Q: What does DFT (r2SCAN) give for VO₂ [Fm3̄m, No. 225] (at the lattice parameters of WO₂)?
A: The bulk elastic modulus is 149 GPa.
When unstrained VO2 (monoclinic M1, P21/c) is measured, the bulk modulus is 194 GPa (single crystal, 300 K, single-crystal XRD equation of state).

Q: What does r²SCAN+rVV10 give for COS [R3m]?
A: The effective mass of electrons is 1.54 m0.